Calculated properties

According to r2SCAN, Au3TaTe4 (space group P-42m) (+2% biaxial strain in the (001) plane) has a mean atomic volume of 29.6 Å³/atom.

According to G0W0+BSE, nitronium nitrate (N2O5) (0.5 GPa) (remark: doubtful: the reference from which the result counts may be unsound) has an Eb (lowest direct exciton) of 1.800 eV.

According to HSE06+D3(BJ), trigonal Hf3SSeTe4 (space group P3m1) (6 GPa) has an average DOS within approximately ±0.2 eV of the Fermi level of 0.155 states/eV per atom.

According to PBEsol, trigonal Co2SbO6 (space group P-31m) has a net spin moment of 0.11 μB per atom.

According to B1WC, rhombohedral BaGa2PbO6 (space group R-3) has a calculated minimum direct band gap of 3.922 eV.

According to PBEsol, tetragonal Fe6PtPdMn2 (space group P4mm) (remark: doubtful) has an average DOS within approximately ±0.2 eV of the Fermi level of 1.000 states/eV per atom, a spin polarization around the Fermi energy of -10.00 % and a maximum spin magnetic moment on a single atom of 2.717 μB.

According to r2SCAN+D3(BJ), In2AlGaSe6 (space group R3m) (+1.5% uniaxial strain along [11-20], other dimensions held) has an orientationally averaged effective hole mass (harmonic average) of 0.703 m_e, a strain energy of 1.642 meV atom⁻¹ and a stress along the uniaxial loading direction (positive for tension) of 1.426 GPa.

At the HSE06 level, tetragonal NbNO5 (space group P4/nmm) shows a calculated minimum direct band gap of 4.272 eV.

According to PBEsol, orthorhombic Cu2ZnSnS4 (space group Ama2) has an average DOS within approximately ±0.4 eV of the Fermi level of 0.304 states/eV per atom and a ΔE relative to the I-42m configuration of 75.60 meV atom⁻¹.

At the r2SCAN level, triclinic Sr4Ru2CoNiSi4 (space group P1) shows a theoretical density of 4.481 g/cm^3, a mean distance to the closest neighbouring atom of 2.602 Å, a length of lattice vector a of 8.094 Å, a b lattice parameter of 8.095 Å and a c of 9.732 Å.

At the PBEsol level, orthorhombic Ba3SiI2 (space group Immm) shows an average DOS within approximately ±0.2 eV of the Fermi level of 0.361 states/eV per atom.

According to HSE06, an ultrathin sheet of GaB3N2P2 has a calculated minimum direct band gap of 3.139 eV and an average in-plane Young's modulus of the sheet of 199.6 N/m.

According to HSE06, MgSb2O6 (space group P-31m) has a calculated band-gap energy of 4.24 eV. As measured, MgSb2O6 (P42/mnm) has a band gap of 4.05 eV (powder, UV-vis diffuse reflectance).

At the PBEsol level, monoclinic Mg3ZnGe8O20 (space group Pm) shows a strong-absorption onset (α = 10 μm⁻¹) of 4.223 eV, a power reflection coefficient at 589 nm of 12.25 %, a RI at 589 nm of 2.077, an absorption index k at 589 nm of 0.000, a RI at 193 nm of 2.183 and an absorption index k at 193 nm of 0.554.

According to PBEsol, K2SrZn2S4 (space group C2/m) has a mean atomic volume of 24.8 Å³/atom.

According to PBEsol, triclinic CuClI (space group P-1) (P-1 ordering, 62% unlike pairs) has an E_f of -0.43 eV atom⁻¹.

According to LDA, monoclinic Ca2CoNi3 (space group C2/m) has a net spin moment of 0.00 μB per atom.

At the PBEsol level, monoclinic PtCoGa (space group C2/m) shows a mean atomic volume of 13.1 Å³/atom.

At the PBEsol level, trigonal MgMoF6 (space group P-31c) (ε_biax = +1.6% in the (0001) plane, all other strains zero) shows a net spin moment of 0.25 μB per atom.

According to HSE06, Fe3CoNi12 (space group P4/mmm) has an E_f of -0.22 eV atom⁻¹.

According to r2SCAN, CaRhBr6 (space group R-3) has a mean atomic volume of 28.4 Å³/atom.

At the PBEsol level, monoclinic GaSbAl4N2P4 (space group Cm) shows an effective mass of electrons of 0.34 m_e.

According to SevenNet-l3i5+D3(BJ) (machine-learned potential), triclinic Sr4PSbICl (space group P1) has an E_f of -1.56 eV atom⁻¹.

At the PBEsol level, hexagonal Ba3As2Sb (space group P-62m) ((10-10) biaxial strain, ε = -3.6%) shows a mean atomic volume of 36.0 Å³/atom.

At the MS2 level, cubic CuMn2O4 (space group Fd-3m) (↑↑ spin arrangement) shows a calculated band-gap energy of 0.00 eV.

According to HSE06, an ultrathin sheet of CdCl2 has an electron affinity (EA) of 3.74 eV.

According to PBEsol, rhombohedral In4BP2As3 (space group R3m) has a calculated band-gap energy of 0.00 eV.

According to r2SCAN+D3(BJ), monoclinic C2H4O2SSe (space group Pc) (6 GPa) has a calculated band-gap energy of 3.03 eV.

At the rev-vdW-DF2 level, rhombohedral BaHfP2 (space group R-3m) shows an average DOS within approximately ±0.2 eV of the Fermi level of 0.163 states/eV per atom and a mean magnitude of the group velocity on the Fermi surface of 5.450 10⁵ m/s.

At the PBEsol level, monoclinic Sr2Ca3Pt2 (space group C2/m) (remark: without LO-TO splitting) shows a highest optical phonon frequency at Γ of 216 cm-1.

At the HSE06 level, orthorhombic ScHfPt4Si2 (space group Amm2) shows a mean atomic volume of 15.8 Å³/atom.

At the PBEsol level, Ca3HfMoO7 (space group I4mm) shows an E_f of -2.89 eV atom⁻¹.